orthorhombic tantalum molybdenum sulfide TaMo₃S₈ (Imm2) (-1.5% equibiaxial strain in (010)) was studied in GFN1-xTB (tight binding) (remark: doubtful: it relaxed to a cell whose proportions differ from the given one's by over 8%), where its near-Fermi-level density of states (DOS, window half-width ≈ 0.4 eV) equals 0.329 states/eV per atom, its strain energy Es equals 4.647 meV/atom and its ⟨σ∥⟩ (tension positive) equals -3.055 GPa.
Within GW (G0W0@PBE), orthorhombic GeO₄Te (Cmmm) (cell parameters taken from SnTeO₄) is found to have a computed Eg (direct) of 1.608 eV.
Within DFT-LDA, CsMnP (P4/nmm) (spins ferromagnetic) is found to have a magnetic moment of 0.52 μ_B/atom.
monoclinic GeNi₂Pt₂Si (Cm) was studied in DFT (PBEsol), where its near-Fermi-level density of states (DOS, window half-width ≈ 0.4 eV) equals 0.339 states/eV per atom.
Within r2SCAN meta-GGA, orthorhombic rubidium silver iron oxide RbAg₂FeO₃ (Pnma) is found to have a largest on-site spin moment of 3.870 μB.
Mg3S2Se (P3m1) was studied in HSEsol, where its computed Eg (direct) equals 3.790 eV.
Within MACE-MPA-0 (machine-learned potential), CdZnS2 (P-4m2) (remark: without LO-TO splitting) is found to have a highest optical phonon frequency at Γ of 288 cm^-1.
HfTi2VS8 (P2) was studied in AM05, where its near-Fermi-level density of states (DOS, window half-width ≈ 0.4 eV) equals 0.347 states/eV per atom, its spin polarisation of the electronic states near the Fermi level equals 61.59 % and its largest on-site spin moment equals 0.780 μB.
rhombohedral gallium lutetium oxide GaLu₃O₆ (R3) was studied in MACE-MPA-0 (machine-learned potential), where its atomic volume equals 12.7 A^3/atom.
A 2D sheet of tin platinum sulfide SnPtS₄ (under an in-plane biaxial strain of -1%) was studied in DFT (PBEsol), where its strain energy Es equals 2.446 meV/atom and its avg. in-plane σ2D (tension > 0) equals -1.058 N/m.
Measurements on Pb2WO5 (C2/m) find a highest zone-centre phonon of 923 cm⁻¹ (powder, Raman and infrared spectroscopy). Within PET-OMat-S (machine-learned potential), orthorhombic lead tungsten oxide Pb₂WO₅ (Pnma) (remark: without LO-TO splitting) is found to have a highest optical phonon frequency at Γ of 835 cm^-1.
Within HSEsol, ScGaAl2O6 (R3) (+1.5% biaxial strain in the (0001) plane) is found to have a computed band gap of 5.53 eV.
LuNiC2 (Amm2) was studied in MACE-MPA-0 (machine-learned potential), where its atomic volume equals 11.7 A^3/atom.
SnGe3S2Se2 (Pm) (+1.6% biaxial strain in the (001) plane) was studied in HSE06@PBE, where its computed band gap equals 1.39 eV.
Within DFT (PBEsol), Ruddlesden-Popper Ba2SnO4 (I4/mmm) (+3% biaxial strain in the (001) plane, other dimensions held) (remark: without LO-TO splitting) is found to have a highest optical phonon frequency at Γ of 508 cm^-1.
A 2D sheet of manganese phosphorus trisulfide was studied in r2SCAN meta-GGA (remark: not the ground state), where its computed band gap equals 0.83 eV.